Computed values

## CoNiAl2 (space group Pmmm, no. 47)
GGA-PBE results
magnetic moment: 0.14 μB per atom

## PtPdSi2 (space group P21/m, no. 11)
LDA results
density of states within about 0.2 eV of the Fermi level: 0.251 states/eV per atom

## Zr2S3Se, ultrathin sheet, fixed Sn2S3Se cell
GGA-PBEsol results
electron affinity: 5.32 eV

## defect chalcopyrite HgGa2S4, under uniaxial strain of +1% in the [001] direction
SCAN results
electron effective mass: 0.21 electron masses

## SnGeO4 (space group P21/c, no. 14), +2% (001) biaxial strain
rigid-ion Morse (force field) results
volume: 10.9 Å³ per atom

## ScSbSe2Te, sheet
r²SCAN+D3(BJ) results
remark: doubtful
electron affinity: 4.00 eV

## MgS (space group F-43m, no. 216), under uniaxial strain of +1.5% in the [111] direction, other dimensions fixed
HSE06@PBE results
calculated band gap: 4.35 eV

## hexagonal diamond Si, under uniaxial strain of +1% in the [1-100] direction, other dimensions fixed
PW91 results
lowest optical phonon at the zone centre (negative if imaginary): 104.0 cm⁻¹

## VOCl (space group P2/c)
rev-vdW-DF2 results
mean distance from the V site to its 2 nearest neighbours: 1.934 Å

## Si5Ge3Sn2 (space group R3m), +0.75% biaxial strain in the (0001) plane
GGA-PBE results
calculated band gap: 0.00 eV

## Mg2PCl (space group R3m, no. 160)
PBEsol+D3(BJ) results
remark: doubtful: the gap is so narrow that the bands may be inverted
electron effective mass: 0.16 electron masses

## Hf2ZrCN (space group R3m, no. 160), -0.5% (0001) biaxial strain
r²SCAN results
density of states within about 0.2 eV of the Fermi level: 0.677 states/eV per atom
energy relative to the unstrained cell: 1.034 meV/atom
mean in-plane stress, positive in tension: -2.123 GPa

## HfZrC2 (space group R-3m), -2.4% biaxial strain in the (0001) plane
GGA-PBEsol results
density of states within about 0.2 eV of the Fermi level: 0.146 states/eV per atom
energy relative to the unstrained cell: 24.55 meV/atom
mean in-plane stress, positive in tension: -13.56 GPa

## MnFeCoNi5 (space group Pmmm, no. 47)
SevenNet-0 (machine-learned potential) results
bulk modulus: 153 GPa

## Ba2TiSnO6 (space group P4/mmm, no. 123), (001) in-plane biaxial strain of +3%, no out-of-plane cell relaxation
rigid-ion Morse (force field) results
energy relative to the unstrained cell: 24.19 meV/atom
mean in-plane stress, positive in tension: 8.854 GPa

## HfGeSi4N8 (space group R3m, no. 160)
PET-MAD-S 1.6 (machine-learned potential) results
volume: 9.4 Å³ per atom

## CsBa2PI2 (space group P-6m2, no. 187), +2.25% shear deformation between [0001] and [11-20]
MACE-MPA-0 (machine-learned potential) results
remark: without LO-TO splitting
highest zone-center phonon: 203 cm⁻¹

## ThAu2 (space group P6/mmm), at 3 GPa
GGA-PBEsol results
bulk modulus: 137 GPa

## Mn2Co4GaSn (space group R-3m)
MACE-MPA-0 (machine-learned potential) results
shear modulus (Hill average): 79.85 GPa
Young's modulus (Hill average): 206.2 GPa
elastic constant C11: 310.3 GPa
elastic constant C12: 107.1 GPa
elastic constant C13: 78.07 GPa
elastic constant C33: 335.0 GPa

## high-temperature clinoenstatite (MgSiO3), -1% (010) biaxial strain
rigid-ion Morse (force field) results
energy relative to the unstrained cell: 1.550 meV/atom
mean in-plane stress, positive in tension: -2.254 GPa

## zinc-blende AlSb, under uniaxial strain of -1.6% in the [110] direction
HSE results
calculated band gap: 1.72 eV
lab value: unstrained AlSb (F-43m): band gap = 1.62 eV (300 K)

## TiSSe, ultrathin sheet, uniaxially strained in-plane by +2.4%, normal to a shortest lattice vector, remaining dimensions unchanged
MACE-MPA-0 (machine-learned potential) results
energy relative to the unstrained cell: 4.694 meV/atom
uniaxial stress, positive in tension: 1.725 N/m

## WSSe, ultrathin sheet, isotropic in-plane strain of +3%
GGA-PBEsol results
lowest optical phonon at the zone centre (negative if imaginary): 197.8 cm⁻¹

## defect chalcopyrite ZnIn2Te4, +0.8% (001) biaxial strain
HSE06@PBE results
calculated band gap: 1.43 eV
lab value: unstrained ZnIn2Te4 (I-4): band gap = 1.4 eV (roughly, a direct gap, at an unstated temperature, by optical absorption)

## tetragonal rutile SnO2
GGA-PBEsol results
lowest optical phonon at the zone centre (negative if imaginary): 103.9 cm⁻¹

## Ca2SeTe (space group R-3m, no. 166), -2% (10-10) biaxial strain
PET-OMAD-S (machine-learned potential) results
energy relative to the unstrained cell: 6.224 meV/atom
mean in-plane stress, positive in tension: -1.800 GPa

## Mn3Co2PtGe6 (space group Cmmm)
PET-OMat-S (machine-learned potential) results
remark: without LO-TO splitting
highest zone-center phonon: 338 cm⁻¹

## Cd3SSeTe (space group P3m1, no. 156)
PET-OMat-S+D3(BJ) (machine-learned potential) results
formation energy: -0.50 eV per atom

## spinel Ni2GeO4, (001) in-plane biaxial strain of +1.5%, no out-of-plane cell relaxation
PBEsol0 results
largest spin moment on one atom: 1.708 μB
lab value: unstrained Ni2GeO4 (spinel, Fd-3m): ordered moment = 2.2 μB (for Ni, neutron diffraction)

## PdNiSi2 (space group Pmm2, no. 25), under uniaxial strain of -2.25% in the [001] direction
GGA-PBE results
volume: 13.1 Å³ per atom

## K4Cl3Br (space group R-3m, no. 166), +2% (0001) biaxial strain
PBE+D3 results
electron effective mass: 0.44 electron masses

## CdS (space group P63/mmc, no. 194), under uniaxial strain of +2% in the [11-20] direction, other dimensions fixed
HSE06@PBE results
calculated smallest direct gap: 1.527 eV
lab value: unstrained CdS (P63mc): band gap = 2.42 eV (bulk)